Calculated properties

Crystal  Space group  expt.  Functional  Remark  Result
tetragonal Mo2SiO5  I4_1/amd, No. 141  -  HSE  -  highest magnetic moment on any atom 1.60 Bohr magnetons; saturation magnetization 0.00 T
LaSc2NbS6  R3  -  r2SCAN+rVV10  the magnetic order is undecided  highest magnetic moment on any atom 0.08 Bohr magnetons; saturation magnetization 0.00 T; modulus of the electron spin polarization P(EF) 50 %
orthorhombic lutetium nickelate  -  ordered moment = 1.4 μB (for Ni, the larger of two Ni sites' moments, at 2 K, by neutron diffraction, on a powder)  r²SCAN  -  highest magnetic moment on any atom 0.94 Bohr magnetons; saturation magnetization 0.23 T; modulus of the electron spin polarization P(EF) 100 %; magnetic energy difference ΔE = E_other − EFM (lowest-energy other order) 31 meV per magnetic atom
trigonal ZrTaV2Se6  P-3c1, No. 165  -  r2SCAN+rVV10  -  highest magnetic moment on any atom 1.91 Bohr magnetons; saturation magnetization 0.00 T; modulus of the electron spin polarization P(EF) 0.00 %; magnetic energy difference ΔE = E_other − EFM (lowest-energy other order) -17 meV per magnetic atom
monoclinic Y6CrGe  P2_1/m, No. 11  -  r²SCAN  -  highest magnetic moment on any atom 3.82 Bohr magnetons; saturation magnetization 0.09 T; modulus of the electron spin polarization P(EF) 60 %; magnetic energy difference ΔE = E_other − EFM (lowest-energy other order) 41 meV per magnetic atom
monoclinic LaTm4OsTe4  Cm, No. 8  -  r2SCAN+rVV10  4f moments left out; the magnetic order is undecided  highest magnetic moment on any atom 0.06 Bohr magnetons; saturation magnetization 0.04 T; modulus of the electron spin polarization P(EF) 10 %
monoclinic LaHf4Mo2  Pm, No. 6  -  r²SCAN  -  highest magnetic moment on any atom 0.17 Bohr magnetons; saturation magnetization 0.00 T; modulus of the electron spin polarization P(EF) 2 %; magnetic energy difference ΔE = E_other − EFM (lowest-energy other order) 9 meV per magnetic atom
orthorhombic Sc2Mn3Ge  Ama2, No. 40  -  r²SCAN  -  highest magnetic moment on any atom 3.48 Bohr magnetons; saturation magnetization 0.00 T; modulus of the electron spin polarization P(EF) 0.00 %; magnetic energy difference ΔE = E_other − EFM (lowest-energy other order) -68 meV per magnetic atom
tetragonal VPd2Cu  I4/mmm, No. 139  -  r²SCAN  -  highest magnetic moment on any atom 1.76 Bohr magnetons; saturation magnetization 0.00 T; modulus of the electron spin polarization P(EF) 0.00 %; magnetic energy difference ΔE = E_other − EFM (lowest-energy other order) -113 meV per magnetic atom
Ir3O5  Pm  -  r²SCAN  the magnetic order is undecided  highest magnetic moment on any atom 0.13 Bohr magnetons; saturation magnetization 0.01 T; modulus of the electron spin polarization P(EF) 0.00 %; magnetic energy difference ΔE = E_other − EFM (lowest-energy other order) 1 meV per magnetic atom
trigonal Sc3TiMnP5  P3m1, No. 156  -  r2SCAN+rVV10  the magnetic order is undecided  highest magnetic moment on any atom 3.61 Bohr magnetons; saturation magnetization 0.26 T; modulus of the electron spin polarization P(EF) 15 %; magnetic energy difference ΔE = E_other − EFM (lowest-energy other order) 0.0 meV per magnetic atom
tetragonal GaV2O4  I4_1md, No. 109  -  r2SCAN+U  -  highest magnetic moment on any atom 1.82 Bohr magnetons; saturation magnetization 0.00 T; magnetic energy difference ΔE = E_other − EFM (lowest-energy other order) -165 meV per magnetic atom
orthorhombic Sr12Co5FeGa6As6O18  C222, No. 21  -  GGA-PBEsol  the magnetic order is undecided  highest magnetic moment on any atom 0.32 Bohr magnetons; saturation magnetization 0.02 T; modulus of the electron spin polarization P(EF) 32 %
RuIr2O7  P21/c  -  r2SCAN+rVV10  -  highest magnetic moment on any atom 0.68 Bohr magnetons; saturation magnetization 0.00 T; modulus of the electron spin polarization P(EF) 0.00 %; magnetic energy difference ΔE = E_other − EFM (lowest-energy other order) -22 meV per magnetic atom
trigonal CrSn3P4  P-3, No. 147  -  r2SCAN+rVV10  -  highest magnetic moment on any atom 2.68 Bohr magnetons; saturation magnetization 0.18 T; modulus of the electron spin polarization P(EF) 7 %; magnetic energy difference ΔE = E_other − EFM (lowest-energy other order) 6 meV per magnetic atom
orthorhombic Mn2Ga6P  Cmm2, No. 35  -  r²SCAN  -  highest magnetic moment on any atom 3.78 Bohr magnetons; saturation magnetization 0.01 T; modulus of the electron spin polarization P(EF) 0.00 %
orthorhombic Fe5NiRh3Ga  Amm2, No. 38  -  r²SCAN  -  highest magnetic moment on any atom 3.30 Bohr magnetons; saturation magnetization 1.68 T; modulus of the electron spin polarization P(EF) 68 %; magnetic energy difference ΔE = E_other − EFM (lowest-energy other order) 30 meV per magnetic atom
cubic NiPd7  Fm-3m, No. 225  -  r²SCAN  -  highest magnetic moment on any atom 1.14 Bohr magnetons; saturation magnetization 0.34 T; modulus of the electron spin polarization P(EF) 70 %; magnetic energy difference ΔE = E_other − EFM (lowest-energy other order) 49 meV per magnetic atom
KSr2Ni2O6  P1  -  r2SCAN+U  the magnetic order is undecided  highest magnetic moment on any atom 1.95 Bohr magnetons; saturation magnetization 0.16 T; magnetic energy difference ΔE = E_other − EFM (lowest-energy other order) -1 meV per magnetic atom
orthorhombic Ca3IrO5  Pnnm, No. 58  -  r2SCAN+rVV10  -  highest magnetic moment on any atom 0.47 Bohr magnetons; saturation magnetization 0.00 T; magnetic energy difference ΔE = E_other − EFM (lowest-energy other order) -1 meV per magnetic atom
monoclinic ScCoNi3As4  Pm, No. 6  -  r2SCAN+rVV10  the magnetic order is undecided  highest magnetic moment on any atom 0.85 Bohr magnetons; saturation magnetization 0.03 T; modulus of the electron spin polarization P(EF) 3 %; magnetic energy difference ΔE = E_other − EFM (lowest-energy other order) 0.0 meV per magnetic atom
cubic Co2CrGe  Fm-3m, No. 225  -  r2SCAN+rVV10  -  highest magnetic moment on any atom 2.14 Bohr magnetons; saturation magnetization 1.02 T; modulus of the electron spin polarization P(EF) 99 %; magnetic energy difference ΔE = E_other − EFM (lowest-energy other order) 100 meV per magnetic atom
orthorhombic InRhVO6  Pmmn, No. 59  -  r²SCAN  -  highest magnetic moment on any atom 0.43 Bohr magnetons; magnetic energy difference ΔE = E_other − EFM (lowest-energy other order) -18 meV per magnetic atom
monoclinic SnIr2O7  P2_1/c, No. 14  -  r2SCAN+rVV10  -  highest magnetic moment on any atom 0.79 Bohr magnetons; magnetic energy difference ΔE = E_other − EFM (lowest-energy other order) -53 meV per magnetic atom